Calculated properties

formula	symmetry	system	experiment	theory	V/N [Å^3/atom]
CdSnSiGeO7	P1	-1.2% uniaxial strain along [010]	-	PBEsol	12.5
ordered ZnSe0.5S0.5	P-4m2	-1% biaxial strain in the (001) plane	-	Stillinger-Weber (force field)	21.3
ordered Zr0.75Ti0.25N	R-3m	-	-	MACE-MPA-0 (machine-learned potential)	11.6
Li2TaSbO6	R3	+1% biaxial strain in the (0001) plane	-	PET-OMAD-S (machine-learned potential)	10.6
ringwoodite (dimagnesium silicate)	-	-	volume 9.36 Å³/atom (diffraction)	MACE-MPA-0+D3(BJ) (machine-learned potential)	9.5
Ba3LaCrO6	R-3c	-	-	PBE+U	17.1
ditantalum pentoxide	Cmmm	-0.8% biaxial strain in the (001) plane	unstrained Ta2O5 (Pmmm): volume 12.73 Å³/atom (diffraction)	PBEsol	13.6
PbSi4C5	R3m	-3.6% biaxial strain in the (0001) plane	-	GFN1-xTB (tight binding)	11.6
AlCu	P-6m2	-1% uniaxial strain along [1-100]	unstrained AlCu (C2/m): volume 14.03 Å³/atom (diffraction)	PBEsol	13.3
Sr2HfZrO6	P4/mmm	-	-	LDA	13.6
In4AlP3As2	R3m	-	-	GFN1-xTB (tight binding)	25.6
AgInAsCl	P3m1	-	-	PET-MAD-S 1.6 (machine-learned potential)	28.0
Sn2PbSi5	Cmm2	+1% biaxial strain in the (001) plane	-	GFN1-xTB (tight binding)	25.8
TaNbC	P-3m1	-	-	r2SCAN	14.0
CuAu-ordered InGaP2	P-4m2	-	-	PET-OMAD-S+D3(BJ) (machine-learned potential)	22.0
Ni2FeCo	Pmm2	-	-	PBE	11.1